Computed values

| Formula | Space group | System | Functional | Bulk modulus [GPa] | experiment |
|---|---|---|---|---|---|
| TaCu2 | Fmmm | - | MACE-MPA-0 (machine-learned potential) | 151 | - |
| Ti2MnPt2CuIn2 | P-4m2, no. 115 | with the lattice vectors of Ti2MnPt2CuAl2 | MACE-MPA-0 (machine-learned potential) | 265 | - |
| Zr2NbMn2 | Immm, no. 71 | - | DFT-PBEsol | 163 | - |
| Sc2TaMn | Imm2, no. 44 | - | PET-OMat-S (machine-learned potential) | 97 | - |
| Nb6WPd | I4/mmm, no. 139 | - | DFT-HSE06 | 206 | - |
| CoCu4Al2 | I4mm, no. 107 | - | MACE-MPA-0 (machine-learned potential) | 120 | - |
| Sn5Pb3Si2 | Imm2, no. 44 | - | PET-MAD-S 1.6 (machine-learned potential) | 42 | - |
| LiRhNiGa | F-43m | - | PET-OMat-S (machine-learned potential) | 139 | - |
| CoPtCu5 | R3m | - | EAM (force field) | 137 | - |
| Ti3Ta7 | C2/m, no. 12 | - | PET-MAD-S 1.6 (machine-learned potential) | 129 | - |
| magnesium selenide | P63/mmc, no. 194 | - | r2SCAN+rVV10 | 55 | MgSe (Fm-3m): bulk modulus 62.8 GPa (powder, energy-dispersive X-ray diffraction under pressure) |
| Au3AgIn3Sn2 | C2221, no. 20 | - | SevenNet-0 (machine-learned potential) | 54 | - |